{"compound": "Al₂B₂CaO₇", "space_group": "R32, no. 155", "system": "In-on-Al substitution (InAl), sublattice concentration 1/8", "method": "HSE", "unit-cell parameter a [angstrom]": 4.829, "lattice parameter c [angstrom]": 24.01, "mean dopant-site bond length (CN = 4) [angstrom]": 2.009, "ΔV/V (per-atom volumes) [%]": 2.594}
{"compound": "chalcopyrite ZnSnAs2", "space_group": "I-42d", "system": "Au substituting for Sn, 10% Au", "method": "vdW-DF-cx", "remark": "doubtful", "total spin magnetic moment of the cell [μ_B]": 0.001, "highest spin magnetic moment among all atomic sites [μ_B]": 0.000}
{"compound": "CoFe", "system": "(110) thin film, ~8 Å thick, outermost Fe replaced by Ru", "method": "GGA-PBEsol", "density of states N(E) averaged over approximately E_F ± 0.2 eV [states/eV per atom]": 0.980, "spin polarisation near the Fermi level [%]": -32.27, "highest spin magnetic moment among all atomic sites [μ_B]": 2.774}
{"compound": "Ag₁₁NiSn₄", "space_group": "Pmm2, no. 25", "method": "r²SCAN", "unit-cell parameter a [angstrom]": 4.752, "b-axis lattice constant [angstrom]": 5.885, "lattice parameter c [angstrom]": 10.46}
{"compound": "As₂Ga₅P₂Sb", "space_group": "C2, no. 5", "method": "HISS", "computed minimum direct energy gap [eV]": 2.120, "hole effective mass m_h* harmonically averaged over directions [m_0]": 0.216}
{"compound": "LaMgPdSi₂", "space_group": "I-4m2, no. 119", "system": "neutral Mg-on-Pd antisite defect (MgPd), 25-atom supercell", "method": "HSE03", "density of states N(E) averaged over approximately E_F ± 0.4 eV [states/eV per atom]": 0.228}
{"compound": "Ba₂Ga₃InMg₄", "space_group": "P-4m2, no. 115", "system": "Tl-on-In substitution (TlIn), sublattice concentration 1/4", "method": "mBEEF", "density of states N(E) averaged over approximately E_F ± 0.4 eV [states/eV per atom]": 0.606}
{"compound": "B1 chromium nitride(001) surface", "system": "4.1 Å thick film", "method": "r²SCAN", "remark": "not the ground state; doubtful", "magnetic moment per atom [Bohr magnetons per atom]": 1.5}
{"compound": "Sn2Ge4SeTe5", "space_group": "Pm", "system": "Pb substituting for Ge (next to 6 Te), 1 in 8", "method": "rMS-RPBEl", "computed occupied-unoccupied gap [eV]": 0.111}
{"compound": "TaW4N5", "space_group": "Cm", "system": "Sb substituting for W (site 1 of 2), 1 in 12", "method": "r²SCAN", "unit-cell parameter a [angstrom]": 5.194, "b-axis lattice constant [angstrom]": 14.13, "lattice parameter c [angstrom]": 3.114, "ΔV/V (per-atom volumes) [%]": 9.131}
{"compound": "Co₂NiTa(100) surface", "space_group": "I-4m2, no. 119", "system": "7.2 Å thick film", "method": "HSE", "remark": "doubtful: the cells may be in different spin or electronic states, so their differences needn't come from the stated change", "WF [eV]": 4.4}
{"compound": "Sr2Au4InGa3", "space_group": "P-4m2", "system": "neutral Ga vacancy (4-fold site), 30-atom cell, from the pure elements", "method": "GGA-PBEsol", "defect formation enthalpy ΔH_f [eV]": 1.2}
{"compound": "ordered Sn₀.₄Ge₀.₂Si₀.₄", "space_group": "C2/m, no. 12", "system": "As-on-Ge substitution (AsGe), sublattice concentration 1/6", "method": "MACE-MPA-0 (machine-learned potential)", "ΔE_sub [eV]": -0.2}
{"compound": "CdIn₄P₄Se(11-20) surface", "space_group": "R3m, no. 160", "system": "4.2 Å thick film", "method": "HSE", "CBM depth below vacuum [eV]": 3.4}
{"compound": "CrRh3", "space_group": "P63/mmc", "system": "(0001) surface, 6.3 Å film", "method": "r²SCAN", "remark": "doubtful", "density of states N(E) averaged over approximately E_F ± 0.2 eV [states/eV per atom]": 1.168, "spin polarisation near the Fermi level [%]": 44.14, "highest spin magnetic moment among all atomic sites [μ_B]": 3.450}
{"compound": "Ta4GaC3", "space_group": "P63/mmc", "method": "LDA", "remark": "doubtful: it includes the strain energy of another functional's geometry", "heat of formation [eV/atom]": -0.6}
{"compound": "Ba4CaTe5", "space_group": "R-3m", "system": "(11-20) surface, 7.2 Å film", "method": "HSE", "surface energy [J m-2]": 0.6}
{"compound": "Hf3N2O3", "space_group": "Cm", "method": "TM", "computed largest energy gap near the Fermi level [eV]": 3.252, "computed occupied-unoccupied gap [eV]": 3.252}
{"compound": "MoO₆Sc₂", "space_group": "P4₂/mnm, no. 136", "system": "neutral Sc vacancy (VSc), 36-atom supercell", "method": "r²SCAN", "total spin magnetic moment of the cell [μ_B]": 1, "highest spin magnetic moment among all atomic sites [μ_B]": 0.924}
{"compound": "Co₂Nb₂Rh(100) surface", "space_group": "P4/mbm, no. 127", "system": "10.1 Å thick film", "method": "r²SCAN", "average nearest-neighbor distance ⟨d_NN⟩ [angstrom]": 2.470, "film thickness (nucleus to nucleus) [angstrom]": 8.643, "minimum atomic pair distance r_min [angstrom]": 2.386}
{"compound": "Cr3Al4", "space_group": "I4/mmm", "method": "r²SCAN", "remark": "doubtful: it includes the strain energy of another functional's geometry", "heat of formation [eV/atom]": -0.1}
{"compound": "Si₂Ta₂W", "space_group": "P4/mbm, no. 127", "system": "neutral Ta vacancy (VTa), 30-atom supercell", "method": "r²SCAN", "mean outward relaxation of the nearest neighbours around the defect [angstrom]": -0.169, "max. displacement of host atoms [angstrom]": 0.240}
{"compound": "Zr3Ir2NiZnAl2", "space_group": "Amm2", "system": "(010) surface, 12.2 Å film", "method": "HSE", "WF [eV]": 4.1}
{"compound": "ordered In₀.₅Ga₀.₅Sb(110) surface", "space_group": "Pmc2₁, no. 26", "system": "11.6 Å thick film", "method": "r²SCAN", "computed energy band gap [eV]": 0.8, "experiment": "bulk In0.5Ga0.5Sb (alloy, F-43m): band gap = 0.43 eV"}
{"compound": "Y2Pt3PdCd2", "space_group": "Cm", "method": "HSE", "computed energy band gap [eV]": 0.0}
{"compound": "SnTi₃", "space_group": "Pm-3m, no. 221", "system": "Na-on-Sn substitution (NaSn), sublattice concentration 1/8", "method": "optB88-vdW", "density of states N(E) averaged over approximately E_F ± 0.4 eV [states/eV per atom]": 1.438}
{"compound": "Br₂S₂Zr", "space_group": "C2/m, no. 12", "system": "two-dimensional (2D) nanosheet, 1L", "method": "HISS", "CBM depth below vacuum [eV]": 4.2}
{"compound": "Ba2AuCu", "space_group": "Amm2", "method": "r²SCAN+D3(BJ)-ATM", "remark": "doubtful: it includes the strain energy of another functional's geometry", "heat of formation [eV/atom]": -0.4}
{"compound": "Al₃C₃Hf₄Nb₂", "space_group": "C2/c, no. 15", "method": "GGA-PBEsol", "heat of formation [eV/atom]": -0.7}
{"compound": "scheelite lutetium orthovanadate", "system": "Ti-on-vanadium substitution (Ti_V), sublattice concentration 1/4", "method": "vdW-DF2", "computed largest energy gap near the Fermi level [eV]": 2.424, "computed occupied-unoccupied gap [eV]": 0.000, "experiment": "LuVO4 (I41/amd): optical gap = 3.76 eV (at an unstated temperature, by optical absorption, on a single crystal)"}
{"compound": "N₃Sr₃V", "space_group": "Cmcm, no. 63", "system": "neutral Sr vacancy (Vac_Sr) (site 2 of 2), 28-atom supercell, elemental reference states", "method": "LDA", "remark": "doubtful: it includes the strain energy of another functional's geometry", "defect formation enthalpy ΔH_f [eV]": 4.2}
{"compound": "O1-NiO2", "space_group": "P-3m1", "system": "Zn substituting for Ni, 16.7% Zn", "method": "SCAN+rVV10", "total spin magnetic moment of the cell [μ_B]": 2, "highest spin magnetic moment among all atomic sites [μ_B]": 0.285}